Computed values

PBEsol predicts that CuGaW2O8 [P2] has a K_0 of 174 GPa.

PET-OMat-S (machine-learned potential) gives Ga2Nb3 [No. 127] a heat of formation of -0.4 eV atom⁻¹.

PBEsol+D3 predicts that CdHg4Te5 [No. 119] has a min. optical phonon freq. at Γ (imag. as negative) of 15.78 cm^-1.

PBE+D3(BJ) predicts that the (11-20) CuSe2Zn surface [No. 160] (d_slab = 3.9 Å) (remark: doubtful: it includes the strain energy of another functional's geometry) has a surface formation energy of 0.6 J/m^2.

r2SCAN+D3(BJ) gives an ultrathin sheet of monoclinic InSe (layer count 2) an EA of 3.8 eV. Experimentally, InSe (layered, R3m) has an electron affinity of 4.45 eV (few layers).

PBEsol gives the (010) Al3As4In surface [No. 8] (d_slab = 4.1 Å) an average nearest-neighbour interatomic distance of 2.429 Å, a height difference between the highest and lowest nuclei in the film of 2.698 Å and a shortest interatomic distance of 2.399 Å.

PBE+D3(BJ) predicts that Bi substituting for Si in β-Si3N4 [P63/m] (1 in 12) (remark: doubtful) has a total magnetization of the cell of 0.500 Bohr magnetons and a maximum spin magnetic moment on a single atom of 0.090 Bohr magnetons.

PBE predicts that AlGaIn2P4 [No. 25] has a Debye temperature from elastic constants of 360.5 K.

PBE predicts that substitutional C on the P site in B6N5P [No. 157] (x_C = 25%) has a calculated max. energy gap near E_F of 3.514 eV and a calculated HOMO-LUMO energy gap ΔE_HL of 0.000 eV.

AM05 gives Ca6Cu3Al19Sn2 [P1] (close pair) a DOS within ~0.4 eV of E_F of 0.292 states/eV per atom.

PBEsol gives a (110) film of BeFeNiSi (about 8 Å thick, with Zn for the outermost Be) a workfunction of 4.8 eV.

HSEsol gives rhombohedral BiFeO3 [No. 161] a calculated max. energy gap near E_F of 3.325 eV, a calculated HOMO-LUMO energy gap ΔE_HL of 3.325 eV and a maximum spin magnetic moment on a single atom of 4.118 Bohr magnetons. In the lab, it shows an ordered moment of 3.7 μB (perovskite, for Fe, neutron diffraction).